{"compound": "triclinic platinum rhodium oxide (Pt3RhO5)", "space_group": "#1", "method": "DFT-r2SCAN", "volume [Å³ per atom]": 12}
{"compound": "InBS3", "space_group": "P-1", "method": "r2SCAN+rVV10", "volume [Å³ per atom]": 19}
{"compound": "orthorhombic dimagnesium silicate", "space_group": "#44", "experiment": "Mg2SiO4 (Pnma): volume 10.34 Å³/atom (diffraction)", "method": "DFT-r2SCAN", "volume [Å³ per atom]": 10}
{"compound": "orthorhombic V2OCl4", "space_group": "#59", "method": "r2SCAN+U+rVV10", "volume [Å³ per atom]": 22}
{"compound": "tetragonal manganese aluminum silicide (Mn5Al2Si3)", "space_group": "#123", "method": "DFT-r2SCAN", "volume [Å³ per atom]": 14}
{"compound": "MnRh3Sb4", "space_group": "P21/m", "method": "r2SCAN+rVV10", "volume [Å³ per atom]": 20}
{"compound": "monoclinic samarium oxymolybdate", "space_group": "#15", "method": "r2SCANh", "volume [Å³ per atom]": 13}
{"compound": "rhombohedral Ti-V-Os compound Ti3V2Os3", "space_group": "#166", "method": "OFR2", "volume [Å³ per atom]": 14}
{"compound": "orthorhombic molybdenum technetium phosphide (MoTcP2)", "space_group": "#31", "method": "DFT-r2SCAN", "volume [Å³ per atom]": 14}
{"compound": "Ag5S3", "space_group": "P21/m", "method": "r2SCAN+rVV10", "volume [Å³ per atom]": 22}
{"compound": "rhombohedral zinc iron scandium oxide (Zn5FeScO8)", "space_group": "#160", "method": "r2SCAN+U", "volume [Å³ per atom]": 12}
{"compound": "monoclinic gallium zirconium oxide (Ga3ZrO6)", "space_group": "#14", "method": "DFT-r2SCAN", "volume [Å³ per atom]": 11}
{"compound": "tetragonal cesium iron hydride (Cs2FeH8)", "space_group": "#121", "method": "DFT-r2SCAN", "volume [Å³ per atom]": 17}
{"compound": "monoclinic potassium chromium oxide (KCr3O8)", "space_group": "#14", "experiment": "KCr3O8 (C2/m): volume 14.85 Å³/atom (diffraction)", "method": "r2SCAN+U", "volume [Å³ per atom]": 14}
{"compound": "rhombohedral scandium gallium antimonide (ScGaSb2)", "space_group": "#160", "method": "r2SCAN+rVV10", "volume [Å³ per atom]": 27}
{"compound": "tetragonal tantalum tungsten silicide (TaW7Si16)", "space_group": "#139", "method": "DFT-r2SCAN", "volume [Å³ per atom]": 14}
{"compound": "orthorhombic GeRuO4", "space_group": "#65", "method": "DFT-r2SCAN", "volume [Å³ per atom]": 10}
{"compound": "orthorhombic Fe-Pd-Ag compound Fe2PdAg", "space_group": "#51", "method": "DFT-r2SCAN", "volume [Å³ per atom]": 14}
{"compound": "orthorhombic zinc niobium selenide (Zn2Nb2Se5)", "space_group": "#29", "method": "r2SCAN+rVV10", "volume [Å³ per atom]": 22}
{"compound": "tetragonal nickel tungsten oxide (NiW2O6)", "space_group": "#136", "method": "r2SCAN+U", "volume [Å³ per atom]": 11}
{"compound": "CaSn3Se4", "space_group": "Pm-3m", "method": "r2SCAN+rVV10", "volume [Å³ per atom]": 27}
{"compound": "monoclinic manganese ruthenium copper arsenide (MnRuCu3As)", "space_group": "#6", "method": "DFT-r2SCAN", "volume [Å³ per atom]": 13}
{"compound": "β-divanadium nitride", "method": "DFT-r2SCAN", "volume [Å³ per atom]": 10}
{"compound": "rhombohedral Rb8Ba6Lu6SnTe7O42", "space_group": "#148", "method": "DFT-r2SCAN", "volume [Å³ per atom]": 14}
{"compound": "monoclinic scandium tantalum sulfide (ScTaS4)", "space_group": "#14", "system": "spin polarisation off", "method": "r2SCAN+rVV10", "volume [Å³ per atom]": 21}
{"compound": "triclinic cadmium gold sulfide (CdAuS2)", "space_group": "#2", "method": "r2SCANh", "volume [Å³ per atom]": 22}
{"compound": "cubic hafnium antimonide (Hf3Sb)", "space_group": "#223", "method": "DFT-r2SCAN", "volume [Å³ per atom]": 21}
{"compound": "orthorhombic bismuth sesquioxide", "space_group": "#62", "experiment": "Bi2O3 (P-421c): volume 16.91 Å³/atom (diffraction)", "method": "r2SCAN+rVV10", "volume [Å³ per atom]": 17}
{"compound": "Bi3WO7", "space_group": "C2", "method": "r2SCAN+U", "volume [Å³ per atom]": 15}
{"compound": "monoclinic copper tungsten selenide (Cu3WSe5)", "space_group": "#5", "method": "r2SCAN+rVV10", "volume [Å³ per atom]": 23}
{"compound": "monoclinic gallium tungsten nitride (Ga3WN5)", "space_group": "#7", "method": "DFT-r2SCAN", "volume [Å³ per atom]": 11}
{"compound": "triclinic strontium scandium fluoride (SrScF5)", "space_group": "#2", "method": "DFT-r2SCAN", "volume [Å³ per atom]": 14}